- Si3Ge5 (space group P-43m), -1% biaxial strain in the (001) plane: CHGNet 0.3.0 (machine-learned potential) (remark: without LO-TO splitting) top optical phonon 254 cm⁻¹
- MoO5W (space group I4mm): PET-OMat-S (machine-learned potential) volume 19 Å³ per atom
- AgBr2Na (space group P4/mmm), at the lattice parameters of NaAgCl2: DFT-PBEsol (remark: without LO-TO splitting) top optical phonon 241 cm⁻¹
- δ-tungsten carbide: DFT-PBEsol density of states within about 0.2 eV of the Fermi level 0.147 states/eV per atom
- CrN2Ta (space group P4/mmm), AFM stacking of FM (110) layers: TPSS density of states within about 0.4 eV of the Fermi level 0.452 states/eV per atom, largest spin moment on one atom 2.601 μB
- tetragonal lithium indium oxide, +2.4% (001) biaxial strain: DFT-PBE static permittivity 33
- MgO3Zn2 (space group R3): MACE-MPA-0 (machine-learned potential) volume 12 Å³ per atom
- PbFeCO2 (space group P4/mmm): vdW-DF-C09 volume 12 Å³ per atom
- manganese gallium nitride (Mn3GaN) (space group Pm-3m): DFT-HSE06 theoretical band gap 0.0 eV
- ordered Sc0.6Al0.4N (space group C2/m), -3% (100) biaxial strain: DFT-PBEsol (remark: doubtful: the gap is so narrow that the bands may be inverted) mean electron mass 0.27 electron masses
- Mo2S8SnTi (space group C2/m), -0.8% (001) biaxial strain: DFT-r2SCAN longest distance from S to its first shell of neighbours 2.612 Å, strain normal to the (001) plane 0.392 %
- NiPd (space group P4mm): DFT-PBE (remark: doubtful: it includes the strain energy of another functional's geometry) energy relative to the P4/mmm order with 22% unlike pairs 1.486 meV/atom
- GeHfO8Zr2 (space group R-3m): DFT-PBEsol hole mass (harmonic mean over directions) 0.995 m_e
- CuAlO2 (space group P4mm): DFT (LDA) energy of formation -1.5 eV per atom
- Ge4Si3Zr (space group Cm): PET-MAD-S 1.6 (machine-learned potential) shear modulus (Hill average) 49.04 GPa, Young's modulus (Hill average) 122.0 GPa, Poisson's ratio (Hill average) 0.244, longitudinal speed of sound in a polycrystal 5.306 km/s, transverse speed of sound in a polycrystal 3.087 km/s, elastic Debye temperature 383.5 K
- ordered ZrGa1.5Al1.5 (space group I-4m2), +0.8% (001) biaxial strain: DFT-PBEsol strain normal to the (001) plane -0.406 %
- BiNa2O6Sb (space group R3): DFT-HSE06 theoretical band gap 1.7 eV
- NbO6Pb2Sc (space group Pmm2), [010] axis strained by +1.6%, remaining dimensions unchanged: DFT (LDA) theoretical smallest direct gap 2.310 eV [measured: unstrained NbO6Pb2Sc (alloy, Pm-3m): band gap 3.2 eV (optical absorption edge)]
- Ge4PbSTe4 (space group R3m): DFT (LDA) (remark: doubtful: it includes the strain energy of another functional's geometry) energy of formation -0.1 eV per atom
- quartz (silica) (space group P3_221): SevenNet-l3i5 (machine-learned potential) energy relative to the C2/c structure -0.95 meV/atom
- CsCl-type ruthenium aluminide, +1% (111) biaxial strain: DFT-PBEsol theoretical band gap 0.0 eV [measured: unstrained RuAl (Pm-3m): band gap 0 eV (metallic, no gap)]
- hexagonal lanthanum oxide (space group P-3m1): DFT-PBE (remark: doubtful) hole mass (harmonic mean over directions) 2.105 m_e
- Ga3NP2 (space group P3m1): DFT-PBEsol volume 17 Å³ per atom
- HgSe3Te3Zn5 (space group P3m1): DFT-PBEsol volume 26 Å³ per atom
- N4PbSi2 (space group Imma): MACE-MPA-0+D3(BJ) (machine-learned potential) shear modulus (Hill average) 128.6 GPa, Young's modulus (Hill average) 325.4 GPa, Poisson's ratio (Hill average) 0.265, longitudinal speed of sound in a polycrystal 7.489 km/s, transverse speed of sound in a polycrystal 4.232 km/s, elastic Debye temperature 638.9 K
- ordered ZrS0.5Se1.5 (space group P3m1): GFN1-xTB (tight binding) (remark: doubtful: it relaxed to a cell whose proportions differ from the given one's by over 8%) bulk modulus 48 GPa
- Ag5Cl2PS4 (space group Amm2), +0.8% (010) biaxial strain: GLLB-SC mean electron mass 0.25 electron masses
- WC-type molybdenum phosphide, -0.8% (0001) biaxial strain: PET-MAD-S 1.6 (machine-learned potential) volume 14 Å³ per atom [measured: unstrained MoP (P-6m2): volume 14.35 Å³/atom (diffraction)]
- Al3CuIr (space group P3m1): DFT-PBE energy of formation -0.6 eV per atom
- NbMoS4 (space group P-6m2): DFT-PBEsol density of states within about 0.2 eV of the Fermi level 0.428 states/eV per atom
- LiOSeY (space group P3m1): MACE-MPA-0 (machine-learned potential) volume 19 Å³ per atom
- B3Ga3N5P (space group P-6m2): HSE06@PBE theoretical smallest direct gap 0.529 eV